DFT results

Sn₃GeSi₂N₈ in Pm, neutral vacant Si site (site 2 of 2), 28 atoms per supercell | PBE+D3(BJ) (remark: doubtful: the moment doesn't fit the electron count, so bands are partly filled on this k-mesh) | total spin magnetic moment of the cell 2.497 Bohr magnetons | maximum local spin moment 0.919 Bohr magnetons
Al₅P₂As₂Sb in Imm2, neutral interstitial Sb, 30 atoms per supercell | r2SCAN (remark: doubtful: the moment doesn't fit the electron count, so bands are partly filled on this k-mesh) | total spin magnetic moment of the cell 0.559 Bohr magnetons | maximum local spin moment 0.062 Bohr magnetons
GaNb4Se8 in F-43m, (001) surface, 15.5 Å film | LDA | N(E) within ~0.2 eV of E_F 0.390 states/eV per atom
AuCu3Sn4 in C2/m | PBE | lowest zone-centre optic mode frequency (negative when imaginary) 47.41 cm⁻¹
ordered AlAs₀.₅Sb₀.₅ in R3m, (112̄0) surface, 12.7 Å thick | PBEsol | ionization potential (IP) 5.0 eV
silicon nitride (Si₃N₄), slab cut parallel to the (0001) plane, thickness t ≈ 7 Å | LDA | unit-cell parameter a 7.577 Å | mean distance to the closest neighbouring atom 1.672 Å | geometric thickness (center to center of the outermost atoms) 6.367 Å
SnBiSbTe₄ in R3m, two-dimensional (2D) nanosheet, N = 2 layers | LDA | conduction band minimum below the vacuum level 4.5 eV
Nb₂GeSe in Imm2 | PBE | average band velocity magnitude at E_F 2.838 10⁵ m/s
FeB-type titanium monosilicide, In substitutional on Si, 1/16 substitution | PET-OMAD-S (machine-learned potential) | energy of substitution 2.3 eV
ordered Sc₀.₇₅Ga₀.₂₅N in R3̄m, S substitutional on N (next to 3 Ga and 3 Sc), 1/16 substitution | r²SCAN+D3(BJ)-ATM | computed widest band gap in the vicinity of the Fermi level 0.827 eV | computed gap between the highest occupied and lowest unoccupied levels 0.000 eV
BaPbTiSnO6 in F-43m | LDA | cell volume per atom 13 Å³ per atom
Na₂TaNbO₆ in R3 | PBE (remark: doubtful) | directionally averaged hole effective mass (harmonic mean) 3.384 m₀
ordered Zr₀.₅Ti₀.₅N in P4/mmm, (110) surface, 6.6 Å thick | PBEsol | electron work function 2.5 eV
wurtzite zinc selenide in P6₃mc, (112̄0) surface, 8.1 Å thick | PBEsol (remark: doubtful: it includes the strain energy of another functional's geometry) | surface energy γ 0.4 J/m2; vs lab value: ZnSe (F-43m): surface energy = 0.6 J/m² ((110) face, fracture energy, fracture experiments)
titanium disulfide (TiS₂), Al substitutional on Ti in a sheet, with 25% aluminum | GFN1-xTB (tight binding) | N(E) within ~0.4 eV of E_F 0.488 states/eV per atom
ordered Zr₀.₅Ti₀.₅Si in Pmc2₁, (010) surface, 5.1 Å thick | LDA | N(E) within ~0.2 eV of E_F 1.183 states/eV per atom
HfRu2IrO8 in Pmmm, neutral O vacancy (next to 3 Ru), 24-atom cell, from the pure elements | PBE | formation energy E_f 3.6 eV
molybdenum mononitride (MoN) in P3m1, neutral vacant Mo site, 36 atoms per supercell | PBEsol | N(E) within ~0.4 eV of E_F 0.445 states/eV per atom
HfSnGe₂O₈ in P1̄ | HSE06@PBE | computed band gap E_g 4.1 eV
Ta₂WNb₂MoC₃N₃ in Cm | PET-OMat-S (machine-learned potential) | arithmetic mean of the Voigt and Reuss shear moduli 162.5 GPa | modulus of elasticity (Hill average) 416.9 GPa | highest Γ-point phonon frequency of the simulation cell 703.6 cm⁻¹ | mixing energy relative to Ta₂WNb₃C₃N₃ and Ta₂WMo₃C₃N₃ in the P31m structure -6.241 meV atom⁻¹ | isotropic Poisson ratio (VRH) 0.282 | isotropic aggregate V_P 6.775 km/s
WSTe in Cm, two-dimensional (2D) nanosheet, N = 2 layers | PBE+D3(BJ) (remark: doubtful) | ionization potential (IP) 4.3 eV
L10 NiFe | PBE | N(E) within ~0.2 eV of E_F 0.613 states/eV per atom | average band velocity magnitude at E_F 4.588 10⁵ m/s | spin polarisation of the electronic states near the Fermi level -32.35 % | maximum local spin moment 2.589 Bohr magnetons; vs lab value: NiFe (alloy, Fm-3m): ordered moment = 2.6 μB (for Fe, neutron diffuse scattering)
Ti₂N₂O in Cmc2₁, (010) surface, 12.0 Å thick | LDA (remark: doubtful: it includes the strain energy of another functional's geometry) | surface energy γ 1.6 J/m2
CoNi₃Si₈ in Pm3̄m, As substitutional on Si, with 6.25% arsenic | PBEsol | unit-cell parameter a 5.387 Å | average distance from the dopant site to its 4 nearest neighbors 2.376 Å | volume change per atom 1.761 %